DFT results

Calculations on MgInGa₄O₈ (F4̄3m, No. 216) with DFT-HSE06 yield a computed energy band gap of 0.0 eV. Calculations on Ag₃PS₄ (I4̄2m, No. 121) with BEEF-vdW yield a conduction-band effective mass of 0.21 m0. With DFT-r2SCAN, we obtain for HfTiN2O (I4mm) (remark: without LO-TO splitting) an ω_max(Γ) of 820 1/cm. Calculations on Ga₂GeS (R3̄m, No. 166) (on the lattice of Sc2GeS) with DFT (LDA) yield a lowest q = 0 optical phonon frequency ν_opt (minus sign if imaginary) of 66.93 1/cm. Calculations on RhSn₂ (Fm3̄m, No. 225) with PET-MAD-S 1.6 (machine-learned potential) (remark: without LO-TO splitting) yield an ω_max(Γ) of 163 1/cm. With DFT-r2SCAN, we obtain for Nb₃Ta₂Mo (Amm2, No. 38) a computed energy band gap of 0.0 eV. With HISS, we obtain for TaNb₅S₆ (P3̄1m, No. 162) (+3% biaxial strain in the (0001) plane) (remark: without LO-TO splitting) an ω_max(Γ) of 384 1/cm. Calculations on NaK2F3 (I4/mmm) with PET-MAD-S 1.6 (machine-learned potential) yield a V/N of 17 Å3/atom. Experimentally, unstrained BaMgBiF (LaOAgS-type (1111) tetragonal, P4/nmm) has a band gap of 0.9 eV (powder, diffuse reflectance). With DFT-HSE06, we obtain for BaMgBiF (P4/nmm) (+2% biaxial strain in the (001) plane) a computed energy band gap of 1.5 eV. Calculations on C₄Nb₇Mo (P3m1, No. 156) with PET-MAD-S 1.6 (machine-learned potential) yield a modulus of rigidity (Hill average) of 70.02 GPa, a VRH-averaged elastic modulus E of 189.0 GPa, a highest Gamma-point phonon wavenumber of the calculated cell of 618.1 1/cm, a ΔH_mix relative to CMo₂ (P3̄m1) and CNb₂ (P3̄m1) of -4.904 meV per atom, a Hill-averaged Poisson ratio of 0.350 and a longitudinal acoustic velocity (polycrystalline average) of 6.199 km s⁻¹. Calculations on Y4AgZn (P4/mmm) with DFT-HSE06 (remark: without LO-TO splitting) yield an ω_max(Γ) of 142 1/cm. With SevenNet-0+D3(BJ) (machine-learned potential), we obtain for LuSc3S4F4 (I4mm) an E_form of -2.9 eV/atom. Calculations on In₂GaSbAs₂ (I4̄m2, No. 119) with DFT-PBEsol yield an incompressibility of 53 GPa. Calculations on Hg₃Zn₄Te₇ (I4̄m2, No. 119) with DFT-PBEsol yield a lowest q = 0 optical phonon frequency ν_opt (minus sign if imaginary) of 14.51 1/cm, a mean κ_lat (T = 300 K) of 2.267 W/(m·K), a basal-plane (⊥ c) lattice thermal conductivity at room temperature of 2.675 W/(m·K) and an average κ_L at room temperature (isotopically pure) of 2.289 W/(m·K). Calculations on Ta₂Ir (I4/mcm, No. 140) with HSEsol yield a computed energy band gap of 0.0 eV. Calculations on FrKF₂ (R3̄m, No. 166) with revPBE0+SOC yield a computed energy band gap of 7.6 eV.